Calculated properties

With RPBE, we obtain for HfZr2GeO8 in Pmm2 (remark: doubtful: it includes the strain energy of another functional's geometry) a formation energy per atom of -2.7 eV/atom. Calculations on B4N3P in P3m1 with DFT (r2SCAN) yield a formation energy per atom of -0.6 eV/atom. With r2SCAN+rVV10, we obtain for Nb4CrCN4 in R3m a formation energy per atom of -1.0 eV/atom. With TPSS, we obtain for Nb2CrFe intermetallic in P4/mmm (remark: doubtful: it includes the strain energy of another functional's geometry) a formation energy per atom of 0.0 eV/atom. With PET-OMat-S (machine-learned potential), we obtain for IrMo2Al intermetallic in P4/mmm a formation energy per atom of -0.2 eV/atom. With DFT (PBE), we obtain for Pb2Mg3S4Se in Imm2 a formation energy per atom of -1.0 eV/atom. Calculations on zinc indium aluminum oxide (Zn4InAlO7) in P63/mmc with DFT (PBEsol) (remark: doubtful: it includes the strain energy of another functional's geometry) yield a formation energy per atom of -1.8 eV/atom. With DFT (PBE), we obtain for cobalt hafnium oxide (CoHfO3) in R3c a formation energy per atom of -2.3 eV/atom. As measured, Cr2Al (I4/mmm) has a formation enthalpy of -0.113 eV/atom (C11). Calculations on C11b Cr2Al in I4/mmm with DFT (r2SCAN) yield a formation energy per atom of 0.0 eV/atom. With rev-vdW-DF2, we obtain for C11Si in Cm (remark: doubtful: it includes the strain energy of another functional's geometry) a formation energy per atom of 0.3 eV/atom. Calculations on lead cadmium selenide (Pb6CdSe7) in R-3m with BLYP (remark: doubtful: it includes the strain energy of another functional's geometry) yield a formation energy per atom of -0.6 eV/atom. Measurements on NbO2 (I41/a) find a formation enthalpy of -796 kJ/mol (298 K, thermochemical tables). With DFT (r2SCAN), we obtain for NbO2 in I41/amd (remark: doubtful: it includes the strain energy of another functional's geometry) a formation energy per atom of -2.8 eV/atom. With r2SCAN+rVV10, we obtain for titanium molybdenum ruthenium silicide (Ti2MoRu3Si3) in Amm2 (remark: doubtful: it includes the strain energy of another functional's geometry) a formation energy per atom of -0.7 eV/atom. Calculations on 3R-MoSSe in R3m with PET-MAD-S 1.6 (machine-learned potential) (remark: doubtful: it includes the strain energy of another functional's geometry) yield a formation energy per atom of -0.8 eV/atom. With DFT (r2SCAN), we obtain for magnesium copper oxide (MgCu3O4) in P3m1 a formation energy per atom of -1.1 eV/atom. Calculations on ordered Sn0.5Ge0.5F4 in C2/m with PET-MAD-S 1.6+D3(BJ) (machine-learned potential) yield a formation energy per atom of -2.6 eV/atom. Calculations on WTi2ZrN4 in P2/m with DFT (PBEsol) yield a formation energy per atom of -1.5 eV/atom. Calculations on Sc9WCo3P in P63/mmc with DFT (PBE) yield a formation energy per atom of -0.4 eV/atom. Calculations on GaY2BN4 in Pm with DFT (PBEsol) yield a formation energy per atom of -1.1 eV/atom. With DFT (r2SCAN), we obtain for lanthanum vanadium chromium oxide (La2VCrO6) in P4/mmm (remark: doubtful: it includes the strain energy of another functional's geometry) a formation energy per atom of -3.2 eV/atom. With DFT (PBE), we obtain for ScB2AlN4 in P-42m a formation energy per atom of -0.7 eV/atom. With LAK, we obtain for CoNiCuAl intermetallic in I-4m2 (remark: doubtful: it includes the strain energy of another functional's geometry) a formation energy per atom of -0.1 eV/atom. Calculations on GaBNAs in P-6m2 with PBE+D3(BJ) yield a formation energy per atom of 0.2 eV/atom. With PET-MAD-S 1.6 (machine-learned potential), we obtain for ordered Cu3Sn0.5Si0.5 in Pmm2 a formation energy per atom of 0.0 eV/atom. With DFT (PBEsol), we obtain for ZrPt3Si2Ge2 in Pm (remark: doubtful: it includes the strain energy of another functional's geometry) a formation energy per atom of -0.6 eV/atom. Calculations on cadmium iron fluoride (CdFeF4) in P4/mmm with DFT (r2SCAN) (remark: doubtful: it includes the strain energy of another functional's geometry) yield a formation energy per atom of -2.3 eV/atom. Calculations on niobium tantalum titanium silicide (NbTaTi2Si4) in Pmmm with rev-vdW-DF2 yield a formation energy per atom of -0.4 eV/atom. Calculations on Bi2Sb2SeTe5 in R3m with MACE-MPA-0+D3(BJ) (machine-learned potential) yield a formation energy per atom of -0.2 eV/atom. With SCAN, we obtain for ordered EuS0.5Te0.5 in P4/mmm (remark: doubtful: it includes the strain energy of another functional's geometry) a formation energy per atom of -2.0 eV/atom. With PET-MAD-S 1.6 (machine-learned potential), we obtain for MoCu5 intermetallic in P6322 a formation energy per atom of 0.3 eV/atom. With DFT (PBE), we obtain for MgAu2SnSe4 in C2/m a formation energy per atom of -0.3 eV/atom. With MACE-MPA-0 (machine-learned potential), we obtain for PbGeSi10 in Cm a formation energy per atom of 0.1 eV/atom.